indium gallium aluminum nitride (InGa₃Al₂N₆) (space group #115), +1.5% biaxial strain in the (001) plane by PBE (remark: without LO-TO splitting) → highest zone-center phonon frequency 728 cm⁻¹
HfTaNbC3 (space group P3m1) by MACE-MPA-0 (machine-learned potential) (remark: without LO-TO splitting) → highest zone-center phonon frequency 637 cm⁻¹
FeCoC₂O₆ (space group #148) by SevenNet-l3i5 (machine-learned potential) (remark: without LO-TO splitting) → highest zone-center phonon frequency 1285 cm⁻¹
TiSiO4 (space group Cmmm) by PET-OMat-S (machine-learned potential) (remark: without LO-TO splitting) → highest zone-center phonon frequency 829 cm⁻¹
Zn₃SSe₂ (space group #119) by PBEsol (remark: without LO-TO splitting) → highest zone-center phonon frequency 295 cm⁻¹
platinum disulphide (PtS₂), sheet by GFN1-xTB (tight binding) (remark: without LO-TO splitting) → highest zone-center phonon frequency 325 cm⁻¹
tin copper oxide (SnCuO₂) (space group #99) by LDA (remark: without LO-TO splitting) → highest zone-center phonon frequency 578 cm⁻¹
Hg2STe (space group P3m1) by Stillinger-Weber (force field) (remark: without LO-TO splitting) → highest zone-center phonon frequency 329 cm⁻¹
sodium thallium iodide (NaTlI₂) (space group #123) by MACE-MPA-0 (machine-learned potential) (remark: without LO-TO splitting) → highest zone-center phonon frequency 117 cm⁻¹
ordered Na₀.₅Li₀.₅BiO₃ (space group #146) by MACE-MPA-0 (machine-learned potential) (remark: without LO-TO splitting) → highest zone-center phonon frequency 635 cm⁻¹
indium aluminum arsenide (InAl₅As₆) (space group #156) by PBEsol (remark: without LO-TO splitting) → highest zone-center phonon frequency 377 cm⁻¹
rhombohedral silver bismuth diselenide (space group #166), +3.6% uniaxial strain along [11-20], other dimensions held by PBEsol (remark: without LO-TO splitting) → highest zone-center phonon frequency 148 cm⁻¹
lanthanum indium tin silicide (La₄InSnSi₄) (space group #83) by SevenNet-0 (machine-learned potential) (remark: without LO-TO splitting) → highest zone-center phonon frequency 353 cm⁻¹
Li₅NCl₂ (space group #166) by r2SCAN (remark: without LO-TO splitting) → highest zone-center phonon frequency 667 cm⁻¹
intermetallic Al₂Cu (space group #164) by revPBE (remark: without LO-TO splitting) → highest zone-center phonon frequency 345 cm⁻¹
NdInOS (space group #129) by MACE-MPA-0 (machine-learned potential) (remark: without LO-TO splitting) → highest zone-center phonon frequency 472 cm⁻¹
iridium monosilicide (IrSi) (space group #198) by PBE (remark: without LO-TO splitting) → highest zone-center phonon frequency 339 cm⁻¹
L12 Ag₃In, +2% uniaxial strain along [001] by MACE-MPA-0 (machine-learned potential) (remark: without LO-TO splitting) → highest zone-center phonon frequency 132 cm⁻¹
aurous chloride (AuCl) (space group #186) by PBEsol (remark: without LO-TO splitting) → highest zone-center phonon frequency 309 cm⁻¹
ordered Ba₀.₅Sr₀.₅TiO₃ (space group #38) by PBEsol (remark: without LO-TO splitting) → highest zone-center phonon frequency 718 cm⁻¹
zinc telluride (ZnTe) (space group #216), +1% biaxial strain in the (111) plane by PBE (remark: without LO-TO splitting) → highest zone-center phonon frequency 166 cm⁻¹ [expt.: unstrained ZnTe (zinc blende, F-43m): highest zone-centre phonon 177 cm⁻¹ (single crystal, 300 K, off-resonance Raman)]
zirconium(IV) selenide (ZrSe₂), sheet, +1.5% uniaxial strain in its plane, at right angles to a shortest lattice vector by GFN1-xTB (tight binding) (remark: without LO-TO splitting) → highest zone-center phonon frequency 204 cm⁻¹
ordered TiSi₀.₅Ge₀.₅ (space group #187) by r2SCAN (remark: without LO-TO splitting) → highest zone-center phonon frequency 397 cm⁻¹
Ga2AlBAs4 (space group P3m1), -3% uniaxial strain along [1-100] by PET-OMAD-S (machine-learned potential) (remark: without LO-TO splitting) → highest zone-center phonon frequency 598 cm⁻¹
cubic CaNbO₃ by PBE (remark: without LO-TO splitting) → highest zone-center phonon frequency 631 cm⁻¹
titanium tungsten oxide (TiWO₄) (space group #7) by SevenNet-l3i5 (machine-learned potential) (remark: without LO-TO splitting) → highest zone-center phonon frequency 684 cm⁻¹
lanthanum scandium aluminum oxide (LaScAl₂O₆) (space group #121) by MACE-MPA-0 (machine-learned potential) (remark: without LO-TO splitting) → highest zone-center phonon frequency 748 cm⁻¹
intermetallic Ni₂Cu₃Al₃ (space group #12) by PET-OMat-S (machine-learned potential) (remark: without LO-TO splitting) → highest zone-center phonon frequency 373 cm⁻¹
fluorite-type cobalt disilicide by PBEsol (remark: without LO-TO splitting) → highest zone-center phonon frequency 345 cm⁻¹
CSi₃O₈ (space group #12) by r2SCAN (remark: without LO-TO splitting) → highest zone-center phonon frequency 1009 cm⁻¹
MgGe₃O₇ (space group #5) by rigid-ion Morse (force field) (remark: without LO-TO splitting) → highest zone-center phonon frequency 959 cm⁻¹
ordered Cd₀.₅Zn₀.₅Te (space group #156), at 1.5 GPa by PBE (remark: without LO-TO splitting) → highest zone-center phonon frequency 188 cm⁻¹